DFT results

2H-copper aluminum dioxide [P63/mmc, hexagonal], uniaxial strain ∥ [1-100]: -4.5%
functional: r2SCAN
volume per atom: 9.6 A^3/atom
experiment: unstrained CuAlO2 (P63/mmc): volume 9.99 Å³/atom (diffraction)

Ta3Sb2 [R-3m, rhombohedral]
functional: LDA
volume per atom: 20.4 A^3/atom

VZrTaO6 [P42nm, tetragonal]
functional: PBEsol
electronic density of states near the Fermi level (within about 0.4 eV): 0.376 states/eV per atom
spin polarization P close to the Fermi level: 99.61 %
largest on-site spin moment: 1.504 μ_B

Cu10CoNi [I4/mmm, tetragonal]
functional: r2SCAN
formation enthalpy: 0.04 eV per atom

RbTlGe2Cl6 [R3]
functional: r2SCAN
remark: doubtful: it relaxed to a cell whose proportions differ from the given one's by over 8%
hole effective mass m_h* harmonically averaged over directions: 1.057 m_0
Voigt–Reuss–Hill shear modulus: 2.23 GPa
aggregate Young's modulus Y (VRH): 6.14 GPa
C11: 14.07 GPa
C12: 9.42 GPa

Co4As2P2SeS3 [P1, triclinic]
functional: PBEsol
volume per atom: 13.6 A^3/atom

Zn5S3Te2 [Imm2]
functional: PET-OMat-S (machine-learned potential)
remark: without LO-TO splitting
highest Γ-point phonon frequency: 313 cm⁻¹

YScIn2N4 [Pmm2], -1% uniaxial strain along [001]
functional: r2SCAN
a: 3.335 Å
cell parameter along the b axis: 4.740 Å
c: 6.483 Å
D_calc: 6.796 g/cm3
mean distance to the closest neighbouring atom: 2.301 Å
smallest first-neighbour distance of nitrogen: 2.278 Å

PbSnTe2 [Pmmn, orthorhombic]
functional: PET-OMat-S (machine-learned potential)
volume per atom: 34.2 A^3/atom

WRu2Si [P4/mmm, tetragonal]
functional: PBEsol+DMFT
maximum dynamically screened moment of a d shell in the paramagnetic state: 0.070 μ_B
maximum instantaneous local moment of a d shell: 1.453 μ_B
mass enhancement factor: 1.074

HfSeTe [P3m1]
functional: rVV10
remark: without LO-TO splitting
highest Γ-point phonon frequency: 192 cm⁻¹

Sr2SI2 [P-3m1, trigonal]
functional: HSE06+D3
theoretical band-gap energy: 3.94 eV

NiAuCd2 [R3m]
functional: r2SCAN
remark: without LO-TO splitting
highest Γ-point phonon frequency: 225 cm⁻¹

LaYH4 [P4/mmm, tetragonal], (1,1) superlattice
functional: LDA
Debye temperature from elastic wave velocities: 417.6 K

Zr2Ti2Se3S5 [Cm, monoclinic]
functional: HSE06+D3(BJ)
theoretical band-gap energy: 0.45 eV

In2CoNiSb2 [R3m, rhombohedral], (10-10) biaxial strain, ε_∥ = +1%, ε_⊥ = 0
functional: r2SCAN
mean distance to the closest neighbouring atom: 2.673 Å
smallest first-neighbour distance of cobalt: 2.667 Å
maximum distance from Co to its first-shell neighbors: 2.685 Å

carborundum [Ama2, orthorhombic]
functional: PBEsol
theoretical band-gap energy: 0.00 eV
experiment: SiC (8H, P63mc): band gap 2.86 eV (indirect, exciton gap)

MgIn2SeS2Te [P1, triclinic]
functional: PBEsol
formation enthalpy: -0.68 eV per atom

Sc2GaN3 [Immm, orthorhombic], biaxial ε_∥ = +2.4%, (001) plane
functional: LAK
theoretical band-gap energy: 1.50 eV

L10 NbIr
functional: HSE06
remark: without LO-TO splitting
highest Γ-point phonon frequency: 210 cm⁻¹

GaAl5PAs5 [P3m1, trigonal], biaxial ε_∥ = +2.4%, (0001) plane
functional: r2SCAN
a: 4.075 Å
c: 19.46 Å
D_calc: 3.619 g/cm3
mean distance to the closest neighbouring atom: 2.456 Å
smallest first-neighbour distance of phosphorus: 2.387 Å
maximum distance from P to its first-shell neighbors: 2.458 Å

manganous oxide [R3m, rhombohedral], cell parameters taken from CoO
functional: LDA
electronic density of states near the Fermi level (within about 0.4 eV): 0.555 states/eV per atom
largest on-site spin moment: 3.413 μ_B
experiment: unstrained MnO (Fm-3m): ordered moment 4.79 μB (for Mn)

Si5Sn [P3m1]
functional: optPBE-vdW
formation enthalpy: 0.11 eV per atom

AuPb [P21/m, monoclinic]
functional: WC
remark: doubtful
mean magnitude of the group velocity on the Fermi surface: 9.545 10⁵ m/s

Cd4SeTe3 [Cmmm]
functional: HSE06
volume per atom: 26.8 A^3/atom

In3GaAs3Sb [Pm, monoclinic]
functional: HSE06
formation enthalpy: -0.30 eV per atom

ilmenite-type zinc metatitanate [R-3, rhombohedral], biaxial ε_∥ = +1.2%, (0001) plane
functional: SG4
remark: without LO-TO splitting
highest Γ-point phonon frequency: 669 cm⁻¹

WMoSiGe3 [Cm], +1% uniaxial strain along [100], other dimensions held
functional: r2SCAN
remark: without LO-TO splitting
highest Γ-point phonon frequency: 344 cm⁻¹

Ni3In [P63/mmc], -1.6% uniaxial strain along [1-100]
functional: PET-OMat-S (machine-learned potential)
lowest optical phonon frequency at Γ (imaginary shown as negative): 82.52 cm⁻¹

Pb2Sn2S3Se [R-3m, rhombohedral], uniaxial strain ∥ [0001]: -1.5%
functional: MACE-MPA-0 (machine-learned potential)
volume per atom: 26.7 A^3/atom

RbNaMg2P2 [P4mm, tetragonal]
functional: TPSS
effective mass of electrons: 0.21 m_0

antifluorite dilithium oxide, uniaxial strain ∥ [110]: +2.4%
functional: PBEsol
D_calc: 2.042 g/cm3
mean distance to the closest neighbouring atom: 1.971 Å
smallest first-neighbour distance of oxygen: 1.971 Å
maximum distance from O to its first-shell neighbors: 2.012 Å
average transverse strain: -0.435 %
experiment: unstrained Li2O (Fm-3m): density 2 g/cm³ (293 K)